When a 2D sheet of VTeSe (bilayer, 180° twist, Se above a hollow site) is calculated with PBE+D3(BJ), the largest local spin magnetic moment μ_spin is 0.907 Bohr magnetons and the bilayer binding energy is 0.593 J m⁻². When SrEuTl₄ [P-6m2] ((1,1) superlattice) is calculated with LDA, the largest local spin magnetic moment μ_spin is 6.796 Bohr magnetons. We ran LDA on Cu₃RhN [Pm-3m] and found that its largest local spin magnetic moment μ_spin is 0.001 Bohr magnetons. When Y2MnNiO6 [P-6m2] (1 + 1 superlattice) is calculated with LDA, the largest local spin magnetic moment μ_spin is 3.303 Bohr magnetons. Experimentally, Y2MnNiO6 (P21/c) has an ordered moment of 3.12 μB (for Mn, 10 K, neutron powder diffraction).